First-principles data

As measured, AgTaF6 (P42/mcm) has a volume of 14.98 Å³/atom (diffraction).
Task: estimate the PBE result for AgTaF6 (P42/mcm).
Answer: mean atomic volume 16 Å3/atom

Task: estimate the r²SCAN+rVV10 result for CuC2NH2I (P-1).
Answer: theoretical minimum vertical gap between the valence and conduction bands 1.10 eV

Task: estimate the r2SCAN result for Ir3PtSi4 (Pm).
Answer: ΔHf -0.8 eV/atom

Q: What does HSE06 give for CrGeO4 (I4_1md)?
A: The largest site-resolved magnetic moment is 1.74 μB, the μ0M is 0.42 T and the energy of the lowest non-ferromagnetic order relative to the ferromagnetic state is 12 meV per magnetic atom.